Q: What does vdW-DF2 give for InPdLi2 (space group No. 216)?
A: The volume is 18.0 Å³ per atom.

Q: What does revPBE give for YPb2Ge2 (space group P-3m1)?
A: The formation energy is -0.27 eV per atom.

Q: What does PBEsol give for GaYN2 (space group No. 26) (on the lattice of InGaN2)?
A: The mean distance to the nearest neighbour is 1.981 Å and the mean distance from the Y site to its 4 nearest neighbours is 2.201 Å.

Q: What does r2SCAN give for TaNbO5 (space group P2/m) (remark: doubtful)?
A: The lattice constant a is 5.606 Å and the lattice constant c is 12.10 Å.

Task: estimate the PBE0 result for ordered Sn0.5Si0.25Ge0.25O2 (space group No. 1) (-0.8% biaxial strain in the (010) plane).
Answer: calculated smallest direct gap 5.043 eV

Task: estimate the PBE result for ZrGe2SiO8 (space group No. 10).
Answer: energy relative to the Pmmm order -23.86 meV/atom

Q: What does LDA give for ordered AlP0.5As0.5 (space group No. 156) (+1.5% uniaxial strain along [11-20])?
A: The energy relative to the unstrained cell is 1.720 meV/atom and the uniaxial stress, positive in tension is 1.724 GPa.

Task: estimate the PBEsol result for Pb2ZrTiO6 (space group P4mm) (+0.5% uniaxial strain along [110]).
Answer: calculated band gap 2.29 eV

Q: What does PBEsol give for CsCl-type RuSi (space group Pm-3m) (at 4.5 GPa)?
A: The density of states within about 0.2 eV of the Fermi level is 0.126 states/eV per atom.

Q: What does MACE-MPA-0 (machine-learned potential) give for Al2BiLaO6 (space group No. 44) (remark: without LO-TO splitting)?
A: The highest zone-center phonon frequency is 701 cm⁻¹.

Q: What does WC give for rock-salt scandium monosulphide (+2% biaxial strain in the (001) plane)?
A: The volume is 17.8 Å³ per atom.
Experiment gives unstrained ScS (Fm-3m) a volume of 17.23 Å³/atom (diffraction).

Q: What does MACE-MPA-0 (machine-learned potential) give for aluminium orthophosphate (space group No. 82) (+2.4% uniaxial strain along [110])?
A: The lowest optical phonon at the zone centre (negative if imaginary) is 94.06 cm⁻¹.

Q: What does HSE06@PBE give for MgZnO2 (space group R-3m) (+2% biaxial strain in the (0001) plane)?
A: The calculated smallest direct gap is 4.210 eV.
As measured, MgZnO2 (alloy, P63mc) has a band gap of 4.5 eV (film).

Q: What does PET-OMat-S (machine-learned potential) give for V2ZrNbSi4 (space group No. 25)?
A: The formation energy is -0.36 eV per atom.

Q: What does PBEsol give for ordered Sc0.5Al0.5BN2 (space group No. 6) (-2% uniaxial strain along [001])?
A: The lattice constant a is 4.466 Å, the lattice constant b is 2.886 Å, the lattice constant c is 5.247 Å, the density is 3.677 g/cm³, the mean distance to the nearest neighbour is 1.640 Å and the shortest distance from B to its first shell of neighbours is 1.502 Å.

Q: What does PET-OMat-S (machine-learned potential) give for Tl3Gd (space group No. 221)?
A: The volume is 27.9 Å³ per atom.
Experimentally, it has a volume of 25.79 Å³/atom (diffraction).

Task: estimate the PBE result for Al3Co (space group No. 221).
Answer: lowest optical phonon at the zone centre (negative if imaginary) 159.2 cm⁻¹

Q: What does PBEsol give for VSiC2 (space group No. 156)?
A: The density of states within about 0.4 eV of the Fermi level is 0.355 states/eV per atom.

Q: What does PBEsol give for TiCe2O6 (space group No. 164) (on the lattice of Ce2ZrO6)?
A: The mean distance to the nearest neighbour is 2.190 Å and the mean distance from the Ti site to its 8 nearest neighbours is 2.173 Å.

Task: estimate the r2SCAN result for ordered Sn0.5Ge0.25Si0.25 (space group No. 25) (+0.75% biaxial strain in the (100) plane).
Answer: volume 28.2 Å³ per atom

Task: estimate the PBE result for a sheet of W2S3Se (+2% biaxial strain in its plane).
Answer: mean distance to the nearest neighbour 2.452 Å, height between the outermost atoms 3.258 Å, shortest distance from S to its first shell of neighbours 2.424 Å and longest distance from S to its first shell of neighbours 2.441 Å

Q: What does B3PW91 give for CsCl-type muriate of potash (on the lattice of TlCl)?
A: The calculated smallest direct gap is 6.781 eV.
As measured, unstrained KCl (Fm-3m) has a band gap of 8.7 eV.

Q: What does PET-MAD-S 1.6 (machine-learned potential) give for Sc5Y2N7 (space group No. 166) (+1% biaxial strain in the (0001) plane)?
A: The volume is 12.4 Å³ per atom.

Q: What does PBEsol give for ilmenite-type manganese metagermanate (space group No. 148)?
A: The volume is 10.5 Å³ per atom.
When MnGeO3 (Pbca) is measured, the volume is 12.07 Å³/atom (diffraction).

Task: estimate the PBEsol result for ordered Mg0.75Hg0.25S0.25Te0.75 (space group No. 25).
Answer: volume 30.8 Å³ per atom

Task: estimate the PBE result for CGeSi14 (space group P-42m).
Answer: density 2.599 g/cm³, mean distance to the nearest neighbour 2.239 Å, lattice constant a 5.350 Å, lattice constant c 10.66 Å and mean distance from the C site to its 4 nearest neighbours 2.008 Å

Task: estimate the PBEsol result for Mg4SnZnO6 (space group P2/m) (at 2 GPa).
Answer: volume 10.4 Å³ per atom

Q: What does HSE06@PBE give for GaKCl2Br2 (space group No. 12)?
A: The calculated band gap is 2.81 eV.

Task: estimate the GFN1-xTB (tight binding) result for ordered AlP0.25As0.75 (space group No. 38).
Answer: shear modulus (Hill average) 30.39 GPa, Young's modulus (Hill average) 79.45 GPa, Poisson's ratio (Hill average) 0.307, Vickers hardness (empirical estimate) 4.590 GPa, longitudinal speed of sound in a polycrystal 5.580 km/s and transverse speed of sound in a polycrystal 2.945 km/s

Q: What does optB88-vdW give for gray selenium (Se) (-3.6% biaxial strain in the (0001) plane) (remark: without LO-TO splitting)?
A: The highest zone-center phonon frequency is 188 cm⁻¹.
In experiments on unstrained Se (trigonal, P3121), the highest zone-centre phonon is 29.5 meV (A1 mode, Raman).

Q: What does GFN1-xTB (tight binding) give for Ge7C3 (space group No. 44)?
A: The lowest optical phonon at the zone centre (negative if imaginary) is 46.39 cm⁻¹.

Task: estimate the r2SCAN result for SrBiMnO4 (space group C2).
Answer: net magnetic moment 0.57 μB per atom